Computed values

GeSn3O8 (P2/m)
functional: rigid-ion Morse (force field)
atomic volume: 11.3 Å3/atom

Pb4Bi2S5Te2 (R-3m, #166)
functional: rev-vdW-DF2
atomic volume: 28.5 Å3/atom

Al3PAs2 (I-4m2), +0.75% uniaxial strain along [100]
functional: GFN1-xTB (tight binding)
atomic volume: 21.6 Å3/atom

Ti4TaGa4Al (C2/m, #12), under uniaxial strain of +1% in the [001] direction
functional: SevenNet-l3i5 (machine-learned potential)
atomic volume: 16.0 Å3/atom

MnCo3PbGa3 (R3, #146)
functional: GGA-PBEsol
atomic volume: 13.9 Å3/atom

ordered Ta0.5Nb0.5P (P3m1, #156)
functional: GGA-PBE
atomic volume: 16.5 Å3/atom

YSc2N3 (Immm), at 2 GPa
functional: GGA-PBE
atomic volume: 12.5 Å3/atom

half-Heusler YPdSb
functional: SevenNet-l3i5+D3(BJ) (machine-learned potential)
atomic volume: 23.2 Å3/atom

KCa4AsO3 (P-6m2, #187)
functional: MACE-MPA-0 (machine-learned potential)
atomic volume: 24.2 Å3/atom

Ta3Co8Al (R3m, #160)
functional: GGA-PBE
atomic volume: 12.5 Å3/atom

CsCl-type RbBr (Pm-3m, #221)
functional: PBE+D3(BJ)
atomic volume: 34.7 Å3/atom
measured: RbBr (Fm-3m): volume 40.65 Å³/atom (diffraction)

Ru6CN2 (P312, #149)
functional: GGA-PBEsol
atomic volume: 11.1 Å3/atom

Ba2LaAg3O6 (P4/mmm), +1.5% biaxial strain in the (110) plane
functional: GGA-PBEsol
atomic volume: 17.5 Å3/atom

Ti2CuAl3 (Cm, #8)
functional: GGA-PBE
atomic volume: 15.4 Å3/atom

TiPtSi2 (P21/m, #11), biaxially strained by +1.5% in the (001) plane
functional: PET-MAD-S 1.6 (machine-learned potential)
remark: doubtful: it relaxed to a cell whose proportions differ from the given one's by over 8%
atomic volume: 16.4 Å3/atom

CrBr2 (P-3m1, #164)
functional: rev-vdW-DF2
atomic volume: 25.2 Å3/atom